Simulation summary

1. orthorhombic barium disulfide (space group Immm), +2.4% biaxial strain in the (010) plane: GAM theoretical electronic band gap 1.33 eV; vs expt.: BaS2 (C2/c): band gap = 2.72 eV (nanostructure, diffuse reflectance)
2. Nb2W3Co4 (space group P-3m1): HSE12s magnetic moment 0.94 Bohr magnetons per atom